With HSE06, we obtain for CdAl2SnN4 (Pc, #7) a calculated minimum vertical gap between the valence and conduction bands of 2.61 eV.

Calculations on Al2SiO (R-3m) with r²SCAN yield a bulk modulus of 78 GPa.

Calculations on BaCa2Ru2O7 (Cmc2_1, #36) with r2SCAN+rVV10 (remark: the magnetic order is undecided) yield a net magnetization of 0.33 μB per atom.

With r²SCAN, we obtain for BiInTe2 (Fd-3m) a net magnetization of 0.00 μB per atom.

Calculations on GdLu2H3O3 (Imm2) with an estimate of Ce³⁺'s light (PBEsol ΔSCF and a learned potential's force constants, scaled to measurement) yield a predicted energy of the 5d–4f luminescence of Ce³⁺ of 2.17 eV.

With r²SCAN, we obtain for Hf4Sn2N3 (P-3m1, #164) an E_form of -1.27 eV atom⁻¹.

Calculations on CuAlSi2P4 (I-4, #82) with HSE06 with spin-orbit coupling where it matters, averaged at 300 K, over all directions yield an average hole effective mass (HSE06) of 0.53 mₑ.

Calculations on TiO2 (Cmce, #64) with r²SCAN yield a net magnetization of 0.00 μB per atom.

Calculations on the Dy3YN4(0001) surface (P6_3/mmc, #194) with r²SCAN yield a surface formation energy of 0.98 J m-2.

Calculations on He at an interstitial site in rutile-type ZrO2 (P4_2/mnm, #136) with r²SCAN yield a change in the cell's net magnetic moment due to a single helium interstitial of 0.00 μB.

With r2SCAN+rVV10, we obtain for Ba2CuHfPO3 (P4/nmm, #129) an E_form of -2.54 eV atom⁻¹.

Calculations on WP2 (C2/m) with r2SCANh yield a calculated E_gap of 0.00 eV. In experiments on WP2 (Cmc21), the band gap is 0 eV (a metal, no gap).

With r²SCAN, we obtain for Cs2Ta3W3Te4S8 (Pmm2, #25) a shear modulus of 20 GPa and a tensile modulus of 51 GPa.

With B3LYP, we obtain for Cu16Zn8ThGe7S32 (Cm, #8) a net magnetization of 0.00 μB per atom.

With r2SCAN+rVV10, we obtain for Mg2ZrTe4 (P2/m, #10) a mass density of 5.38 g cm⁻³, a decomposition energy (negative if stable) of 66 meV per atom and an atomization energy per atom of 3.78 eV atom⁻¹.

With HSE06, we obtain for KCuCO3 (C2/m, #12) a calculated minimum vertical gap between the valence and conduction bands of 3.32 eV.

With r²SCAN, we obtain for the (001) surface of MoReSi3 (I4mm) a surface formation energy of 1.69 J m-2.

With r²SCAN, we obtain for Mn4Co4Rh4SnSb3 (P4mm, #99) a net magnetization of 1.44 μB per atom.

Calculations on AlSiNTe2 (P3m1, #156) with r2SCAN+rVV10 yield an E_form of -0.27 eV atom⁻¹.

Calculations on Mn2Co3IrSi2 (Pn-3m) with r²SCAN yield an E_form of -0.49 eV atom⁻¹.

Calculations on CuVS3 (Pnma, #62) (temperature: 300) with Boltzmann equation in PET-MAD, on a structure that the potential relaxed and DFT didn't yield a relative weight of the Wigner coherence term in κ_lat at 300 K (BTE with an ML interatomic potential) of 5.93 %, a relative contribution of four-phonon processes to the scattering of heat-carrying modes at 300 K, from the Boltzmann transport equation with a machine-learned potential of 10.0 %, a phonon mean free path at 50% cumulative lattice thermal conductivity at 300 K (BTE, machine-learning potential) of 21.5 nm, a κ_L along a at 300 K (MLIP, BTE) of 1.76 W/m-K, a lattice contribution to the thermal conductivity along b at 300 K (Boltzmann transport, ML interatomic potential) of 4.66 W/m-K and a lattice thermal conductivity along the c axis at 300 K (BTE, MLIP) of 1.59 W/m-K.

With r2SCAN+U+rVV10, we obtain for SnMoO4 (P2_13, #198) a mass density of 4.95 g cm⁻³ and a decomposition energy (negative if stable) of 250 meV per atom.

With the Bethe-Salpeter equation (on r2SCAN's bands, from HSE06's gap), we obtain for KNaSbAsF10 (P1, #1) (gap: HSE06) a first bright exciton energy (based on the HSE06 gap) of 3.29 eV.

With r²SCAN, we obtain for Ba6Sr7Hg(O2)14 (P-1) a mass density of 5.28 g cm⁻³ and an atomization energy per atom of 4.41 eV atom⁻¹.

Calculations on Sr2CaF6 (Immm, #71) with r2SCAN+rVV10 yield a shear modulus of 38 GPa and a tensile modulus of 98 GPa.

Calculations on Y10Pt5Sn (P4/nbm, #125) with r²SCAN (remark: the magnetic order is undecided) yield a net magnetization of 0.06 μB per atom.

With r2SCAN+U, we obtain for Ni15VSi8O32 (R-3m, #166) a largest site-resolved magnetic moment of 2.20 μB, a net magnetization of 0.00 T and a FM stabilisation energy against the most favourable competing order of -1 meV per magnetic atom.

Calculations on interstitial H in HgBe4Te5 (I-4) with r2SCAN+rVV10, against HSE06's band edges yield a donor transition level below the conduction band minimum of 1.67 eV, an acceptor CTL w.r.t. VBM of 0.87 eV, a depth ΔE of the deepest defect level from the closer of E_c and E_v of 0.87 eV and a defect formation energy of interstitial hydrogen in the +1 charge state for E_F at the top of the valence band of 1.26 eV.

Calculations on BeB12H12 (P4_2/m, #84) with HSE06 yield a calculated E_gap of 6.00 eV.

Calculations on HfTaB3 (Cmcm) with r²SCAN yield a calculated E_gap of 0.00 eV.

With r2SCAN+D4, we obtain for HfTe6 (Cmcm, #63) a V/N of 35.2 A^3/atom.

Calculations on the NiRu8Zn7Sb8(331) surface (Fm-3m, #225) (non-spin-polarized) with r2SCAN+rVV10 yield a surface formation energy of 1.64 J m-2.